Q: What does PBE give for Au5Ag2 in R-3m (-0.75% biaxial strain in the (0001) plane)?
A: The unit-cell edge length a is 2.896 angstrom, the cell parameter along the c axis is 51.31 angstrom, the calculated density is 16.05 g/cc, the average nearest-neighbour interatomic distance is 2.896 angstrom, the shortest bond length from Au to its first coordination sphere is 2.896 angstrom and the longest Au bond length in the first coordination shell is 2.986 angstrom.

Task: estimate the PBE result for NaLaZr$_2$O$_6$ in Pmm2 (at 9 GPa).
Answer: unit-cell edge length a 4.038 angstrom, unit-cell edge length b 8.207 angstrom, cell parameter along the c axis 4.075 angstrom, calculated density 5.414 g/cc, average nearest-neighbour interatomic distance 2.123 angstrom and shortest bond length from La to its first coordination sphere 2.516 angstrom

Q: What does r2SCAN+D3(BJ) give for Mo2Se3Te in Imm2 (+1.5% biaxial strain in the (010) plane)?
A: The unit-cell edge length a is 3.410 angstrom, the unit-cell edge length b is 26.53 angstrom, the cell parameter along the c axis is 5.898 angstrom, the calculated density is 6.927 g/cc, the average nearest-neighbour interatomic distance is 2.569 angstrom and the shortest bond length from Se to its first coordination sphere is 2.526 angstrom.

Task: estimate the r²SCAN result for Pb2HgSn2Te5 in P4mm (at 4 GPa).
Answer: unit-cell edge length a 4.329 angstrom, cell parameter along the c axis 15.69 angstrom, calculated density 8.419 g/cc, average nearest-neighbour interatomic distance 3.030 angstrom, shortest bond length from Pb to its first coordination sphere 3.015 angstrom and longest Pb bond length in the first coordination shell 3.408 angstrom

Q: What does PBEsol give for SnGe$_3$ in P-4m2 (-1% uniaxial strain along [110])?
A: The unit-cell edge length a is 4.148 angstrom, the cell parameter along the c axis is 5.932 angstrom, the calculated density is 5.476 g/cc, the average nearest-neighbour interatomic distance is 2.521 angstrom, the shortest bond length from Sn to its first coordination sphere is 2.612 angstrom and the longest Sn bond length in the first coordination shell is 2.612 angstrom.

Q: What does LDA give for Ga$_4$P$_3$As in P-4m2 (-2.4% biaxial strain in the (001) plane)?
A: The unit-cell edge length a is 3.764 angstrom, the cell parameter along the c axis is 11.11 angstrom, the calculated density is 4.713 g/cc, the average nearest-neighbour interatomic distance is 2.331 angstrom, the shortest bond length from Ga to its first coordination sphere is 2.323 angstrom and the longest Ga bond length in the first coordination shell is 2.384 angstrom.

Task: estimate the PBEsol result for Ca$_6$SnGeO$_2$ in P4/mmm.
Answer: unit-cell edge length a 6.681 angstrom, cell parameter along the c axis 4.717 angstrom, calculated density 3.658 g/cc, average nearest-neighbour interatomic distance 2.554 angstrom, shortest bond length from Ge to its first coordination sphere 3.314 angstrom and longest Ge bond length in the first coordination shell 3.340 angstrom

Task: estimate the PBE+D3(BJ) result for Ti$_2$Cl$_3$I$_3$ in Pm (+0.75% uniaxial strain along [010]).
Answer: unit-cell edge length a 6.343 angstrom, unit-cell edge length b 5.977 angstrom, cell parameter along the c axis 6.969 angstrom, calculated density 4.087 g/cc, average nearest-neighbour interatomic distance 2.540 angstrom and shortest bond length from I to its first coordination sphere 2.749 angstrom

Task: estimate the PBE result for KTlI$_2$ in P4/mmm.
Answer: unit-cell edge length a 4.319 angstrom, cell parameter along the c axis 8.608 angstrom, calculated density 5.143 g/cc and average nearest-neighbour interatomic distance 3.734 angstrom

Q: What does PBEsol give for HfTiC$_2$ in P4/mmm?
A: The unit-cell edge length a is 3.166 angstrom, the cell parameter along the c axis is 4.461 angstrom, the calculated density is 9.300 g/cc and the average nearest-neighbour interatomic distance is 2.231 angstrom.

Q: What does r²SCAN give for B1 zirconium nitride?
A: The unit-cell edge length a is 4.588 angstrom, the calculated density is 7.239 g/cc, the average nearest-neighbour interatomic distance is 2.294 angstrom, the shortest bond length from N to its first coordination sphere is 2.294 angstrom and the longest N bond length in the first coordination shell is 2.294 angstrom.
In the lab, it shows a = 4.577 Å (fcc) and a density of 7.32 g/cm³ (theoretical density).

Task: estimate the PBEsol result for PbSn4S5 in I4/mmm (+1.6% biaxial strain in the (001) plane).
Answer: unit-cell edge length a 4.147 angstrom, cell parameter along the c axis 28.78 angstrom, calculated density 5.652 g/cc, average nearest-neighbour interatomic distance 2.845 angstrom, shortest bond length from S to its first coordination sphere 2.819 angstrom and longest S bond length in the first coordination shell 2.944 angstrom
In experiments on unstrained PbSn4S5 (montesite), the density is 5.66 g/cm³ (natural, massive; species status uncertain).

Task: estimate the PBE+U result for NaAlCrO$_4$ in P2$_1$3.
Answer: unit-cell edge length a 7.660 angstrom

Task: estimate the PBEsol result for Ba$_3$B$_6$Ge$_2$O$_{16}$ in P-1 (+1% biaxial strain in the (001) plane).
Answer: unit-cell edge length a 5.147 angstrom, unit-cell edge length b 7.722 angstrom, cell parameter along the c axis 8.605 angstrom, calculated density 4.489 g/cc, average nearest-neighbour interatomic distance 1.603 angstrom and shortest bond length from O to its first coordination sphere 1.345 angstrom

Task: estimate the rev-vdW-DF2 result for boron phosphide in P6$_3$/mmc.
Answer: unit-cell edge length a 3.210 angstrom, cell parameter along the c axis 7.103 angstrom, calculated density 2.189 g/cc, average nearest-neighbour interatomic distance 1.853 angstrom, shortest bond length from P to its first coordination sphere 1.853 angstrom and longest P bond length in the first coordination shell 1.853 angstrom
Experimentally, BP (cubic, F-43m) has a density of 2.97 g/cm³ (theoretical density).

Task: estimate the PBE result for Mn4CoNi3Ge4 in Pm.
Answer: unit-cell edge length a 5.940 angstrom, unit-cell edge length b 3.686 angstrom, cell parameter along the c axis 7.105 angstrom and interaxial angle β in the conventional cell 90.30 degrees

Task: estimate the PBEsol result for lithium hafnate in C2/c.
Answer: unit-cell edge length a 5.324 angstrom, unit-cell edge length b 8.935 angstrom, cell parameter along the c axis 5.322 angstrom, calculated density 6.802 g/cc, average nearest-neighbour interatomic distance 2.059 angstrom and interaxial angle β in the conventional cell 112.0 degrees
Measurements on Li2HfO3 (Cc) find a density of 6.54 g/cm³ (directly measured, not X-ray density).

Q: What does PBE give for cubic barium titanate (-1% uniaxial strain along [111])?
A: The unit-cell edge length a is 4.025 angstrom, the calculated density is 5.938 g/cc, the average nearest-neighbour interatomic distance is 2.177 angstrom, the shortest bond length from O to its first coordination sphere is 2.013 angstrom, the longest O bond length in the first coordination shell is 2.013 angstrom and the mean transverse normal strain is 0.205 %.
In the lab, unstrained BaTiO3 (cubic perovskite, Pm-3m) shows a = 4.012 Å (cubic phase, stable above 393 K). In the lab, unstrained BaTiO3 (cubic, Pm-3m) shows a density of 6.02 g/cm³.

Task: estimate the PBEsol result for Cd$_3$HgSeTe$_3$ in R3m.
Answer: unit-cell edge length a 4.535 angstrom, cell parameter along the c axis 44.36 angstrom, calculated density 6.302 g/cc and average nearest-neighbour interatomic distance 2.754 angstrom

Q: What does PBEsol give for TiTaGe$_2$ in Pmm2 (-2% biaxial strain in the (100) plane)?
A: The unit-cell edge length a is 3.050 angstrom, the unit-cell edge length b is 4.131 angstrom, the cell parameter along the c axis is 5.056 angstrom, the calculated density is 9.753 g/cc, the average nearest-neighbour interatomic distance is 2.681 angstrom and the shortest bond length from Ge to its first coordination sphere is 2.671 angstrom.

Task: estimate the PBE result for Si$_2$GeSn in P-4m2 (-1.6% uniaxial strain along [110]).
Answer: unit-cell edge length a 4.098 angstrom, cell parameter along the c axis 5.876 angstrom, calculated density 4.167 g/cc, average nearest-neighbour interatomic distance 2.491 angstrom, shortest bond length from Sn to its first coordination sphere 2.586 angstrom and longest Sn bond length in the first coordination shell 2.586 angstrom

Q: What does PBEsol give for Ti$_8$C$_5$ in R-3m?
A: The unit-cell edge length a is 6.075 angstrom, the cell parameter along the c axis is 14.73 angstrom, the calculated density is 4.689 g/cc, the average nearest-neighbour interatomic distance is 2.097 angstrom, the shortest bond length from C to its first coordination sphere is 2.087 angstrom and the longest C bond length in the first coordination shell is 2.145 angstrom.
As measured, it has a = 6.115, c = 14.9 Å (trigonal ordered).

Task: estimate the r²SCAN result for ScInGa$_2$O$_6$ in R3 (+0.75% biaxial strain in the (0001) plane).
Answer: unit-cell edge length a 5.265 angstrom, cell parameter along the c axis 13.71 angstrom, calculated density 5.980 g/cc, average nearest-neighbour interatomic distance 1.980 angstrom, shortest bond length from In to its first coordination sphere 2.122 angstrom and longest In bond length in the first coordination shell 2.257 angstrom

Task: estimate the PBEsol result for AuCu3Ge4 in P2/m (-3% uniaxial strain along [100]).
Answer: unit-cell edge length a 4.885 angstrom, unit-cell edge length b 3.938 angstrom, cell parameter along the c axis 6.621 angstrom, calculated density 8.841 g/cc, average nearest-neighbour interatomic distance 2.460 angstrom and shortest bond length from Ge to its first coordination sphere 2.444 angstrom

Q: What does PBEsol give for Zn$_2$SSe in R3m?
A: The unit-cell edge length a is 3.887 angstrom, the cell parameter along the c axis is 19.06 angstrom, the calculated density is 4.828 g/cc, the average nearest-neighbour interatomic distance is 2.350 angstrom, the shortest bond length from S to its first coordination sphere is 2.317 angstrom and the longest S bond length in the first coordination shell is 2.355 angstrom.

Q: What does r²SCAN give for Nb$_2$Mo$_3$ in C2/m (-1% uniaxial strain along [100])?
A: The unit-cell edge length a is 13.06 angstrom, the unit-cell edge length b is 4.530 angstrom, the cell parameter along the c axis is 2.799 angstrom, the calculated density is 9.590 g/cc, the average nearest-neighbour interatomic distance is 2.726 angstrom and the shortest bond length from Mo to its first coordination sphere is 2.720 angstrom.

Task: estimate the PBE result for BiTaO$_2$Se$_2$ in Cmmm.
Answer: unit-cell edge length a 7.495 angstrom, unit-cell edge length b 10.44 angstrom, cell parameter along the c axis 3.150 angstrom, calculated density 7.815 g/cc and average nearest-neighbour interatomic distance 2.288 angstrom

Q: What does LDA give for ZrTi$_3$O$_8$ in C2/m (+1% biaxial strain in the (001) plane)?
A: The unit-cell edge length a is 9.283 angstrom, the unit-cell edge length b is 6.072 angstrom, the cell parameter along the c axis is 4.570 angstrom, the calculated density is 4.679 g/cc, the average nearest-neighbour interatomic distance is 1.953 angstrom and the shortest bond length from Zr to its first coordination sphere is 2.060 angstrom.

Q: What does PBEsol give for silver nitrate in R3c (+2% uniaxial strain along [0001])?
A: The unit-cell edge length a is 5.061 angstrom, the cell parameter along the c axis is 17.30 angstrom, the calculated density is 4.411 g/cc, the average nearest-neighbour interatomic distance is 1.492 angstrom, the shortest bond length from N to its first coordination sphere is 1.263 angstrom and the longest N bond length in the first coordination shell is 1.263 angstrom.
As measured, unstrained AgNO3 (R3c) has a = 5.16, c = 16.58 Å (diffraction structure determination). As measured, unstrained AgNO3 (orthorhombic, Pbca) has a density of 4.35 g/cm³.

Q: What does PBEsol give for Li$_2$TaNbS$_6$ in R-3?
A: The unit-cell edge length a is 6.217 angstrom, the cell parameter along the c axis is 16.52 angstrom, the calculated density is 4.325 g/cc and the average nearest-neighbour interatomic distance is 2.430 angstrom.

Q: What does r²SCAN give for NiAs-type SnCu?
A: The unit-cell edge length a is 4.143 angstrom, the cell parameter along the c axis is 5.004 angstrom, the calculated density is 8.135 g/cc, the average nearest-neighbour interatomic distance is 2.601 angstrom, the shortest bond length from Cu to its first coordination sphere is 2.502 angstrom and the longest Cu bond length in the first coordination shell is 2.700 angstrom.
Experimentally, it has a = 4.19, c = 5.086 Å (diffraction).

Q: What does PBE give for Li$_4$In$_3$GaSe$_8$ in R3m?
A: The unit-cell edge length a is 8.367 angstrom, the cell parameter along the c axis is 20.84 angstrom, the calculated density is 4.234 g/cc, the average nearest-neighbour interatomic distance is 2.491 angstrom, the shortest bond length from Ga to its first coordination sphere is 2.328 angstrom and the longest Ga bond length in the first coordination shell is 2.573 angstrom.